DFT results

LDA gives trigonal TaWS₂Se₂ (P3̄m1, trigonal) a ΔE_f of -0.90 eV/atom.
LDA gives orthorhombic Fe₃Co₄Ni₅ (Pmm2, orthorhombic) (remark: doubtful: it includes the strain energy of another functional's geometry) a ΔE_f of -0.03 eV/atom.
PBEsol predicts that tetragonal Pt₂NiPdGe₂ (P4̄m2, tetragonal) has a V/N of 14.3 Å³/atom.
WC predicts that cubic KReF₆ (Fm3̄m, cubic) (uniaxial [110] strain of +2%) (remark: doubtful: the average over energy may be far from the value at the Fermi level itself, and can even change the other way) has a DOS near E_F (about ±0.2 eV) of 1.031 states/eV per atom.
LDA gives SrIn2SnO6 (R-3) (remark: doubtful) a hole conductivity effective mass (directional harmonic mean) of 2.272 m_e.
r2SCAN+D3(BJ) predicts that C4N5S3 (P-1) (at 6 GPa) has a V/N of 11.2 Å³/atom. Experimentally, C4N5S3 (P-1) at ambient pressure has a volume of 13.91 Å³/atom (293 K, diffraction).
SevenNet-0 (machine-learned potential) predicts that MgZnSe2 (I-42d) has a lowest optical-branch frequency at the BZ center (negative for an imaginary mode) of 76.52 cm-1.
SevenNet-0 (machine-learned potential) gives monoclinic LuHOSe (P2₁/m, monoclinic) (remark: without LO-TO splitting) an ω_max(Γ) of 3618 cm-1.
rVV10 predicts that rhombohedral Ni₂Se₃ (R3̄m, rhombohedral) has a B_0 of 69 GPa.
M06-SX predicts that alpha-Zn₂V₂O₇ (C2/c, monoclinic) (pressurized to 1.5 GPa) has a calculated E_gap of 4.52 eV.
r2SCAN predicts that cubic CuHf (Pm3̄m, cubic) has a V/N of 16.6 Å³/atom.
PBEsol predicts that monoclinic ordered Pb₂SnS₁.₅Se₁.₅ (Cm, monoclinic) has a ΔE_f of -0.51 eV/atom.
HSE06 predicts that monoclinic La₂Pd₃PtAgGa₃ (Cm, monoclinic) ((001) plane strained biaxially by -3%, remaining dimensions unchanged) has a DOS near E_F (about ±0.4 eV) of 0.381 states/eV per atom.
r2SCAN predicts that LiTaS3 (R3c) has a ΔE_f of -1.16 eV/atom.
r2SCAN predicts that Pb2NiF6 (P-3m1) has a ΔE_f of -2.42 eV/atom.
r2SCAN+D3(BJ) predicts that triclinic C₁₂H₁₂Cl₄AuN₂ (P1̄, triclinic) (remark: doubtful: a missing or small moment may come from starting with too little spin, or none) has a DOS near E_F (about ±0.4 eV) of 0.125 states/eV per atom.
GW (G₀W₀@r2SCAN) predicts that antiferroelectric PbZrO₃ (+3% equibiaxial strain in (001)) has a calculated E_gap of 3.77 eV.
rev-vdW-DF2 gives monoclinic TiMo₂S₈ (C2/m, monoclinic) a ΔE_f of -0.60 eV/atom.
r2SCAN predicts that epsilon-Bi₂O₃ (-3.6% equibiaxial strain in (001)) has a maximum first-shell bond length around oxygen of 2.646 Å and an ε_⊥ (normal to the (001) plane) of 1.370 %.
PBEsol+DMFT predicts that TiRuFe2 (P4/mmm) (on the lattice of VRuFe2) has a largest persistent d-electron local moment in the paramagnet of 0.930 Bohr magnetons, a largest instantaneous d-electron local moment of 1.975 Bohr magnetons and a ratio of the quasiparticle effective mass to the band mass of 2.053.
HSE06 gives Hf2Ni3Si4 (P-3m1) (on the lattice of Ti2Ni3Si4) a DOS near E_F (about ±0.2 eV) of 0.297 states/eV per atom.
r2SCAN+D3(BJ) predicts that triclinic C₂₂H₄F₈O₂ (P1̄, triclinic) (remark: doubtful: two programs disagree under rVV10) has a b-axis lattice constant of 5.397 Å. In experiments on it, a = 4.894, b = 5.627, c = 14.684 Å (single crystal, 296 K, single-crystal X-ray diffraction, on the paper's own axes).
HSE06+D3 predicts that monoclinic C₆H₄FNO (P2₁, monoclinic) has a calculated minimum direct band gap of 2.595 eV.
SevenNet-0 (machine-learned potential) predicts that hexagonal PuS (P6₃/mmc, hexagonal) (initial structure: NiAs type) (remark: doubtful: it relaxed to a cell whose proportions differ from the given one's by over 8%) has a ΔE_f of -1.76 eV/atom. When PuS (Fm-3m) is measured, the formation enthalpy is -105 kcal/mol (298 K).